Simulation summary

Calculations on triclinic GaAl<sub>3</sub>Ca<sub>4</sub>As<sub>4</sub>O<sub>4</sub> (P1) with DFT (PBEsol) yield an aggregate shear-wave velocity V<sub>S</sub> of 2.180 km/s and a Debye temperature from elastic constants of 273.9 K.
With DFT (PBEsol), we obtain for monoclinic Ni<sub>2</sub>CaB<sub>2</sub> (C2/c) a ρ(300 K) of 28 μΩ cm.
Calculations on monoclinic In<sub>2</sub>BNP<sub>2</sub> (Cm) (uniaxial strain ∥ [001]: -2.25%, transverse dimensions constant) with MACE-MPA-0 (machine-learned potential) yield a min. optical phonon freq. at Γ (imag. as negative) of 67.08 cm-1.
With optPBE-vdW, we obtain for NiSn4 (Fmmm) a mean density of states in a window of roughly ±0.4 eV centred on E<sub>F</sub> of 0.507 states/eV per atom.
Calculations on CaMg2P2O8 (P-3) with r2SCAN meta-GGA yield an atomic volume of 13 Å^3/atom.
Calculations on orthorhombic Ga<sub>4</sub>InAs<sub>4</sub>P (Imm2) with r2SCAN meta-GGA (remark: without LO-TO splitting) yield a highest optical phonon frequency at Γ of 349 cm-1.
Calculations on KB3S5 (P1) (+1.2% uniaxial strain along [010]) with HSE06 hybrid DFT yield an atomic volume of 22 Å^3/atom.
With SevenNet-l3i5 (machine-learned potential), we obtain for tetragonal Rh<sub>3</sub>HfTi<sub>2</sub> (P4/mmm) an E<sub>form</sub> of -0.8 eV atom⁻¹.
With PET-OMat-S (machine-learned potential), we obtain for RbKHgTe (F-43m) (remark: without LO-TO splitting) a highest optical phonon frequency at Γ of 90 cm-1.
Calculations on orthorhombic Cu<sub>2</sub>CsF<sub>3</sub> (Immm) with DFT (PBEsol) (remark: without LO-TO splitting) yield a highest optical phonon frequency at Γ of 482 cm-1.
With DFT (PBEsol), we obtain for trigonal Hf<sub>2</sub>C (P-31m) a min. optical phonon freq. at Γ (imag. as negative) of 64.49 cm-1.
Calculations on hexagonal ScAgO<sub>2</sub> (P6<sub>3</sub>/mmc) with evGW0@PBEsol yield a calculated direct band gap of 4.247 eV.
With SevenNet-0 (machine-learned potential), we obtain for CrTiCoSi (F-43m) a polycrystalline longitudinal elastic wave velocity v<sub>l</sub> of 6.657 km/s, an aggregate shear-wave velocity V<sub>S</sub> of 2.647 km/s and a Debye temperature from elastic constants of 386.5 K.
With HSE06 hybrid DFT, we obtain for hexagonal Mn<sub>3</sub>Co<sub>2</sub>O<sub>8</sub> (P6<sub>3</sub>mc) (remark: not the ground state; doubtful: the cells may be in different spin or electronic states, so their differences needn't come from the stated change) a maximum local spin moment of 2.651 μB.
With PET-OMat-S (machine-learned potential), we obtain for cubic TiZn<sub>6</sub>O<sub>8</sub> (Fm-3m) (+0.75% [111] uniaxial strain) a ΔE vs. the undeformed cell of 0.299 meV atom⁻¹ and a uniaxial stress (tension positive) of 1.222 GPa.
Calculations on tetragonal Ir<sub>2</sub>CaSiGe (I4mm) (-1% (100) biaxial strain) with MS1 yield an atomic volume of 17 Å^3/atom.
Calculations on InGaSe2 (C2/c) with GAM yield an atomic volume of 33 Å^3/atom.
Calculations on rhombohedral WTiTa<sub>2</sub>C<sub>3</sub> (R3m) with r2SCAN meta-GGA yield an atomic volume of 12 Å^3/atom.
With r2SCAN meta-GGA, we obtain for monoclinic ZrHfCa<sub>2</sub>SbP<sub>3</sub> (Pm) (+0.5% (001) biaxial strain) a calculated bandgap of 0.0 eV.
With DFT-LDA, we obtain for orthorhombic MoTaAs<sub>2</sub> (Imm2) (-1% (100) biaxial strain) an atomic volume of 16 Å^3/atom.
With DFT (PBEsol), we obtain for Ti3GeO8 (C222) a Γ-point frequency of the computational cell's topmost phonon branch of 805.9 cm-1 and an energy relative to the composition-weighted average of TiO<sub>2</sub> and GeO<sub>2</sub> in their I41/amd forms of 6.796 meV atom⁻¹.
Calculations on trigonal HfZnN<sub>2</sub> (P3m1) (at p = 15 GPa) with QSGW yield a calculated bandgap of 3.7 eV.
With HISS, we obtain for tetragonal HgAg<sub>2</sub>GeTe<sub>4</sub> (I-42m) a calculated direct band gap of 0.562 eV.
As measured, GaS (P63/mmc) has a volume of 21.57 Å³/atom (diffraction). Calculations on GaS (Pnnm) with r2SCAN meta-GGA yield an atomic volume of 23 Å^3/atom.